We ran DFT-HSE06 on SnNiPF (P4/mmm) (at 8 GPa) and found that its theoretical E_g is 0.00 eV.
When Fe3GaO6 (R3, rhombohedral) (ε_biax = -1% in the (0001) plane) is calculated with DFT (LDA), the magnetic moment is 0.50 μ_B/atom.
We ran PET-OMat-S (machine-learned potential) on wurtzite AlN (P63mc) (+1.12% shear strain between [1-100] and [0001]) and found that its strain-induced change in total energy is 0.489 meV atom⁻¹ and its shearing stress (τ) is 1.284 GPa.
We ran SevenNet-0 (machine-learned potential) on Zr2Ti2VN5 (R-3m, rhombohedral) (ε_biax = +1.6% in the (0001) plane) and found that its mean atomic volume is 10.8 Å³/atom.
When SrCaAsI (Pmm2, orthorhombic) is calculated with HSE06+D3(BJ)+SOC, the theoretical smallest direct gap is 1.719 eV.
When B-Ta2O5 (C2/c) is calculated with DFT (LDA), the mean atomic volume is 11.6 Å³/atom. When Ta2O5 (Pmmm) is measured, the volume is 12.73 Å³/atom (diffraction).
When AuCuV2Se4 (P-6m2, hexagonal) is calculated with DFT-PBE, the lattice parameter a is 3.361 angstrom, the lattice parameter c is 15.85 angstrom, the mass density is 7.262 g/cm3, the mean nearest-neighbor separation is 2.421 angstrom, the d_min(V–first shell) is 2.479 angstrom and the first-shell V bond distance (max.) is 2.492 angstrom.
We ran PET-OMat-S (machine-learned potential) on MnVCS (P3m1, trigonal) (ε_biax = -1.2% in the (0001) plane) and found that its strain-induced change in total energy is 3.476 meV atom⁻¹ and its average in-plane normal stress (+ tensile, − compressive) is -4.143 GPa.
When cubic SrZrO3 (ε_biax = +2% in the (111) plane) is calculated with DFT-PBE, the theoretical smallest direct gap is 3.377 eV.
We ran GFN1-xTB (tight binding) on TaTi3Se8 (P-3m1, trigonal) (ε_biax = +3.6% in the (0001) plane) (remark: doubtful: it relaxed to a cell whose proportions differ from the given one's by over 8%) and found that its theoretical E_g is 0.00 eV.
We ran MS2 on SnSiGe2O8 (P-1, triclinic) and found that its harmonic mean of the directional hole effective masses is 1.370 m₀.
When RuCoAl2 (Fm-3m, cubic) is calculated with DFT-r2SCAN, the mean atomic volume is 12.4 Å³/atom.
We ran DFT-PBE on ZrCoAs (F-43m) and found that its theoretical E_g is 1.22 eV.
When orthorhombic LaVO3 (AFM stacking of FM (110) layers) is calculated with DFT-PBE, the magnetic moment is 0.00 μ_B/atom.
When GaN (P-6m2, hexagonal) is calculated with vdW-DF-C09 (remark: doubtful: it relaxed to a cell whose proportions differ from the given one's by over 8%), the G_VRH is 49.09 GPa, the VRH Young's modulus is 128.0 GPa, the elastic stiffness coefficient c11 is 380.2 GPa, the elastic stiffness coefficient c12 is 225.5 GPa and the elastic stiffness coefficient c13 is 34.59 GPa. In the lab, GaN (P63mc) shows a shear modulus of 118 GPa and a Young's modulus of 308 GPa (single crystal).
When NaH (Fm-3m) (+1.2% uniaxial strain along [001]) is calculated with DFT-PBEsol (remark: doubtful), the harmonic mean of the directional hole effective masses is 1.387 m₀.
We ran DFT-PBEsol on isoferroplatinum (FePt3) (remark: not the ground state) and found that its density of states within about 0.2 eV of the Fermi energy is 1.104 states/eV per atom, its average Fermi velocity is 3.141 10⁵ m/s, its spin polarisation of the electronic states near the Fermi level is -36.29 % and its largest atomic spin magnetic moment is 3.274 Bohr magnetons. Experiment gives it an ordered moment of 3.3 μB (for Fe, neutron diffraction).
When Mn2ZnTe3 (P-3m1, trigonal) (-1.5% axial strain in the [0001] direction) is calculated with DFT-PBEsol, the lattice parameter a is 3.925 angstrom, the lattice parameter c is 9.792 angstrom, the mass density is 7.093 g/cm3, the mean nearest-neighbor separation is 2.779 angstrom, the d_min(Mn–first shell) is 2.764 angstrom and the first-shell Mn bond distance (max.) is 2.765 angstrom.
When δ-MoN (P63mc, hexagonal) (ε_biax = -0.75% in the (0001) plane) is calculated with rev-vdW-DF2, the density of states within about 0.4 eV of the Fermi energy is 0.398 states/eV per atom.
We ran optB88-vdW on Pb2Zn2Se2TeS (P3m1, trigonal) and found that its mean atomic volume is 31.4 Å³/atom.
When Ti5C2N3 (I4/mmm) is calculated with DFT-PBE, the mean atomic volume is 9.8 Å³/atom.
When TaNbC2 (Imma, orthorhombic) is calculated with MACE-MPA-0 (machine-learned potential), the G_VRH is 198.8 GPa, the VRH Young's modulus is 503.9 GPa, the highest Γ-point phonon frequency of the simulation cell is 678.0 cm-1 and the total energy with respect to the P4/mmm-ordered phase is -0.863 meV atom⁻¹.
When WTaS4 (P2/m) is calculated with r²SCAN+rVV10 (remark: doubtful: it includes the strain energy of another functional's geometry), the formation energy is -0.94 eV per atom.
We ran DFT-PBEsol on rocksalt TiN (Fm-3m, cubic) (-1.5% axial strain in the [001] direction) and found that its mass density is 5.576 g/cm3, its mean nearest-neighbor separation is 2.072 angstrom, its d_min(Ti–first shell) is 2.072 angstrom, its first-shell Ti bond distance (max.) is 2.109 angstrom and its average transverse strain is 0.273 %. In experiments on unstrained TiN (face-centred cubic, Fm-3m), the density is 5.43 g/cm³.
We ran DFT-PBEsol on Ge6SiO8 (P63mc) and found that its mass density is 4.120 g/cm3, its mean nearest-neighbor separation is 1.825 angstrom, its lattice parameter a is 6.972 angstrom, its lattice parameter c is 11.33 angstrom and its mean distance between the germanium site and the 2 closest atoms is 1.917 angstrom.
When hexagonal La2O2S (P-3m1, trigonal) (ε_biax = -0.75% in the (0001) plane) is calculated with MACE-MPA-0 (machine-learned potential), the minimum optical phonon frequency ω_min at the Γ point (imaginary modes negative) is 87.45 cm-1.
When cubic LaAlO3 (Pm-3m, cubic) (ε_biax = +0.8% in the (001) plane) is calculated with DFT-PBEsol, the mass density is 6.555 g/cm3, the mean nearest-neighbor separation is 2.044 angstrom, the d_min(O–first shell) is 1.875 angstrom, the first-shell O bond distance (max.) is 1.901 angstrom and the ε_zz (z normal to the (001) plane) is -0.567 %. When unstrained LaAlO3 (perovskite, R-3c) is measured, the density is 6.532 g/cm³ (from unit-cell volume).
When ScSbSe2Te (R3m, rhombohedral) is calculated with DFT-HSE06, the theoretical E_g is 0.74 eV.
When tetragonal BaTiO3 (P4mm, tetragonal) (ε_biax = -1% in the (110) plane) is calculated with rigid-ion Morse (force field) (remark: doubtful), the mean atomic volume is 12.6 Å³/atom. Measurements on unstrained BaTiO3 (P4mm) find a volume of 12.81 Å³/atom (298 K, diffraction).
We ran PBE+D3(BJ) on Hf2SSeTe2 (Cm, monoclinic) (under biaxial strain of -3% in the (100) plane, other dimensions fixed) and found that its theoretical E_g is 0.00 eV.
When rhombohedral GeTe (under 4.5 GPa) is calculated with DFT-PBEsol (remark: doubtful: the gap is so narrow that the bands may be crossed or inverted), the theoretical E_g is 0.07 eV. Measurements on GeTe (R3m) at ambient pressure find an optical gap of 0.5 eV.
We ran DFT-PBEsol on FeCdSi2 (Pmn21, orthorhombic) (under 6 GPa) and found that its mean atomic volume is 15.2 Å³/atom.